Computed values

Q: What does DFT-PBEsol give for BaPdZn2 [R3m]?
A: The formation energy is -0.4 eV/atom.

Task: estimate the DFT (LDA) result for CaSrPCl [P3m1, trigonal].
Answer: formation energy -1.8 eV/atom

Q: What does DFT-HSE06 give for β-MoGe2?
A: The formation energy is -0.2 eV/atom.

Task: estimate the DFT-PBEsol result for ZrZnGa [F-43m].
Answer: formation energy -0.2 eV/atom

Q: What does TM give for CaBaGe4O10 [P1, triclinic] (remark: doubtful: it includes the strain energy of another functional's geometry)?
A: The formation energy is -2.2 eV/atom.

Q: What does DFT-r2SCAN give for CdHg2S3 [P3m1]?
A: The formation energy is -0.4 eV/atom.

Q: What does r²SCAN+rVV10 give for W2Pt2TiHf [Imm2, orthorhombic]?
A: The formation energy is -0.3 eV/atom.

Q: What does DFT-r2SCAN give for Sn2Si3Se6 [C2]?
A: The formation energy is -0.1 eV/atom.

Q: What does DFT-PBEsol give for SrHSBr [P63mc, hexagonal] (remark: doubtful: it relaxed to a cell whose proportions differ from the given one's by over 8%)?
A: The formation energy is -1.4 eV/atom.

Task: estimate the DFT-PBEsol result for InTlCuAgSe4 [I-4, tetragonal].
Answer: formation energy -0.3 eV/atom

Q: What does DFT-r2SCAN give for Cs4H3F [I4/mmm]?
A: The formation energy is -0.9 eV/atom.

Q: What does DFT-r2SCAN give for MgRhRuTi [F-43m, cubic]?
A: The formation energy is -0.6 eV/atom.

Task: estimate the rMS-RPBEl result for CuWHf2 [P4/mmm, tetragonal].
Answer: formation energy 0.0 eV/atom

Q: What does DFT-r2SCAN give for FePt [P4/nmm] (remark: doubtful: it relaxed to a cell whose proportions differ from the given one's by over 8%)?
A: The formation energy is -0.2 eV/atom.
As measured, FePt (P4/mmm) has a formation enthalpy of -45.9 kJ/mol (give or take 0.02).

Q: What does DFT-PBEsol give for HgRuSrH6 [R3m, rhombohedral]?
A: The formation energy is -0.3 eV/atom.

Q: What does DFT-r2SCAN give for Al3PAs2 [P3m1]?
A: The formation energy is -0.7 eV/atom.

Q: What does DFT-r2SCAN give for RbYTe2 [R3m]?
A: The formation energy is -1.7 eV/atom.

Task: estimate the MACE-MPA-0 (machine-learned potential) result for Al2Sr3Se6 [I4/mmm, tetragonal].
Answer: formation energy -1.4 eV/atom

Task: estimate the DFT-r2SCAN result for cubic RuSe2.
Answer: formation energy -0.5 eV/atom
As measured, it has a formation enthalpy of -175.3 kJ/mol (298 K).

Q: What does DFT-PBEsol give for CuNbO3 [C2/m]?
A: The formation energy is -2.0 eV/atom.

Task: estimate the DFT-PBEsol result for TiHfGeSi3 [C2, monoclinic].
Answer: formation energy -0.6 eV/atom

Task: estimate the RPA@r²SCAN result for HgSiF6 [R-3, rhombohedral].
Answer: formation energy -2.7 eV/atom

Q: What does BEEF-vdW give for A15 Cr3Si?
A: The formation energy is -0.3 eV/atom.
In the lab, Cr3Si (Pm-3n) shows a formation enthalpy of -140 kJ/mol (298 K).

Q: What does optB88-vdW give for rhombohedral double perovskite TaBiBa2O6?
A: The formation energy is -2.9 eV/atom.

Task: estimate the rev-vdW-DF2 result for BiTeS [C2/m, monoclinic].
Answer: formation energy -0.3 eV/atom

Q: What does DFT-HSE06 give for Sn7C [Pmm2]?
A: The formation energy is 0.4 eV/atom.

Task: estimate the DFT-HSE06 result for NbTaTi2N4 [P3m1, trigonal] (remark: doubtful: it includes the strain energy of another functional's geometry).
Answer: formation energy -1.1 eV/atom

Q: What does DFT-r2SCAN give for Al5CuRh2 [Pm, monoclinic]?
A: The formation energy is -0.6 eV/atom.

Task: estimate the PET-OMat-S (machine-learned potential) result for Y4ZnSe7 [Cm, monoclinic].
Answer: formation energy -1.6 eV/atom

Task: estimate the DFT-PBEsol result for LiEu4Ba [P4/mmm, tetragonal].
Answer: formation energy 0.0 eV/atom

Q: What does MACE-MPA-0 (machine-learned potential) give for Li2MgCdSb2 [P-4m2]?
A: The formation energy is -0.5 eV/atom.

Task: estimate the r²SCAN+rVV10 result for MoO3 [P4/ncc, tetragonal].
Answer: formation energy -2.1 eV/atom
In experiments on MoO3 (orthorhombic, Pnma), the formation enthalpy is -745 kJ/mol (298 K).